First-principles data

With SevenNet-l3i5 (machine-learned potential), we obtain for Cs2NaP [P63/mmc] an atomic volume of 38.8 Å3/atom.
With GFN1-xTB (tight binding), we obtain for SnGe2 [P-3m1] (biaxial ε_∥ = -0.5%, (0001) plane) an atomic volume of 26.9 Å3/atom.
Calculations on SrMn2P2 [P-3m1] with DFT-PBEsol yield an atomic volume of 17.3 Å3/atom.
Calculations on CaSiO2S [P4mm] with LAK yield an atomic volume of 13.5 Å3/atom.
Calculations on BaO4Br2 [Ccce] with DFT-PBEsol yield an atomic volume of 18.9 Å3/atom.
With PET-OMat-S (machine-learned potential), we obtain for ZnSiN2 [R-3m] an atomic volume of 8.8 Å3/atom.
With DFT (LDA), we obtain for Na3HF2 [Immm] (under uniaxial strain of +0.8% in the [001] direction) an atomic volume of 11.9 Å3/atom.
Measurements on unstrained HgSe (F-43m) find a volume of 28.07 Å³/atom (diffraction). With DFT-PBEsol, we obtain for zincblende HgSe [F-43m] (biaxial ε_∥ = -2%, (110) plane) an atomic volume of 28.3 Å3/atom.
Calculations on PdPtSi2 [Pmn21] with DFT-PBEsol yield an atomic volume of 14.7 Å3/atom.
Calculations on Nb2PdNiZn2In2 [P-4m2] with DFT-r2SCAN yield an atomic volume of 16.2 Å3/atom.
With DFT-PBEsol, we obtain for Hf3Fe2Ni [P4/mmm] an atomic volume of 15.1 Å3/atom.
With MACE-MPA-0 (machine-learned potential), we obtain for Ba2OsBiO6 [R-3] (+0.75% uniaxial strain along [1-100]) (remark: not the ground state) an atomic volume of 15.9 Å3/atom.
In the lab, NiB (Cmcm) shows a volume of 8.02 Å³/atom (diffraction). With TM, we obtain for NiB [Cmcm] an atomic volume of 7.8 Å3/atom.
With MACE-MPA-0 (machine-learned potential), we obtain for AuGaSe2O8 [C2/m] (remark: doubtful: it relaxed to a cell whose proportions differ from the given one's by over 8%) an atomic volume of 18.3 Å3/atom.
With DFT-r2SCAN, we obtain for Ti2Si3C5 [Imm2] an atomic volume of 11.4 Å3/atom.
With DFT-r2SCAN, we obtain for Mo6SnPt [Pm-3] an atomic volume of 16.0 Å3/atom.
Calculations on CaCu2Ag2 [I4/mmm] with DFT-r2SCAN yield an atomic volume of 18.7 Å3/atom.
With DFT-PBEsol, we obtain for Ag3VS2Se2 [Cmm2] an atomic volume of 26.2 Å3/atom.
With DFT-PBEsol, we obtain for Ba2SrH3O3Br3 [R3] (under uniaxial strain of +2% in the [11-20] direction) an atomic volume of 20.5 Å3/atom.
Calculations on CsSbI6 [R-3m] with PET-OMat-S (machine-learned potential) yield an atomic volume of 47.4 Å3/atom.
In experiments on BaAgP (P63/mmc), the volume is 25.76 Å³/atom (diffraction). With DFT-PBEsol, we obtain for BaAgP [P63/mmc] an atomic volume of 25.0 Å3/atom.
Calculations on CuSi2P3 [Imm2] with PBEsol+D3(BJ) yield an atomic volume of 17.3 Å3/atom.
In the lab, Bi2S3 (Pnma) shows a volume of 25.11 Å³/atom (diffraction). Calculations on bismuthinite (Bi2S3) [Pnma] with PET-OMat-S+D3(BJ) (machine-learned potential) yield an atomic volume of 24.2 Å3/atom.
With DFT (LDA), we obtain for CaInSe2 [P4/mmm] an atomic volume of 24.2 Å3/atom.